F6 Ni1 Ta1 (P4/mmm), ordering with P4/mmm symmetry, 67% of pairs unlike
functional: LDA
net spin moment: 0.2 μ_B/atom

F5 Ge1 K2 Na1 O1 (I4mm)
functional: HSE06+BSE
binding energy E_bind of the lowest momentum-direct exciton: 1.878 eV
E_opt (first bright exciton): 3.467 eV
index of refraction n at a wavelength of 589 nm accounting for electron-hole attraction: 1.558

Co10 Mn8 Ni1 Pd1 (I4/mmm), under 7.5 GPa
functional: mBEEF
calculated bandgap energy: 0.0 eV

C12H8Br2CuN4 (P-1)
functional: LDA
remark: doubtful
V/N: 11 A^3/atom
experiment: volume 12.29 Å³/atom (298 K, diffraction)